Computed values

Crystal & Space group & Method & Elastic shear modulus [GPa] & Elastic modulus [GPa] & experiment \\
\hline
Al$_{2}$MoWLiB$_{2}$ & Cmcm, orthorhombic & r²SCAN & 118 & 283 & - \\
Hf$_{2}$ScN$_{3}$ & P-3m1, trigonal & r²SCAN & 183 & 444 & - \\
Al$_{2}$CuSiO$_{6}$ & P1, triclinic & r²SCAN+U & 86 & 230 & - \\
Pb2As2O7 & Imma & r²SCAN & 87 & 221 & - \\
Tm$_{8}$Te & P-62m, hexagonal & r²SCAN & 35 & 86 & - \\
FeAlSi & I4mm & r²SCAN & 105 & 259 & - \\
Bi$_{2}$Rb & P6$_{3}$/mmc, hexagonal & r²SCAN+rVV10 & 11 & 30 & - \\
GaTa$_{3}$Ge$_{4}$As & C2, monoclinic & r²SCAN & 113 & 274 & - \\
zincblende indium arsenide & F-43m, cubic & r²SCAN+rVV10 & 29 & 74 & shear modulus 29.5 GPa (isotropic average of measured elastic constants), Young's modulus 74 GPa \\
Pt3Cu4Be16Ge & R3m & r²SCAN & 130 & 309 & - \\
arsenic dioxide (AsO$_{2}$) & P2$_{1}$, monoclinic & r²SCAN+rVV10 & 12 & 31 & - \\
antifluorite rubidium oxide & - & r²SCAN+rVV10 & 12 & 31 & - \\